Simulation summary

Sc2InN3 in No. 139, -0.75% equibiaxial strain in (001); GGA-PBEsol; volume per atom: 11.6 Å³/atom
delta′-dititanium nitride in No. 141; GGA-PBEsol; volume per atom: 12.3 Å³/atom [expt.: volume 12.58 Å³/atom (diffraction)]
Cu3Au-type ScPt3; GGA-PBE; volume per atom: 16.1 Å³/atom [expt.: volume 15.50 Å³/atom (diffraction)]
LaAgSb2 in No. 129; rev-vdW-DF2; volume per atom: 27.2 Å³/atom
ZrPtSi in No. 62; GGA-PBEsol; volume per atom: 16.1 Å³/atom [expt.: volume 16.17 Å³/atom (295 K, diffraction)]
zinc germanium nitride in No. 166, -2.4% equibiaxial strain in (0001); PET-OMat-S (machine-learned potential); volume per atom: 9.5 Å³/atom [expt.: unstrained ZnGeN2 (Pna21): volume 11.40 Å³/atom (diffraction)]
niobium arsenide in No. 109; GGA-PBE; volume per atom: 17.7 Å³/atom [expt.: volume 17.39 Å³/atom (diffraction)]
CuLaO2 in C2/m; GGA-PBEsol; volume per atom: 17.7 Å³/atom [expt.: CuLaO2 (R-3m): volume 18.10 Å³/atom (diffraction)]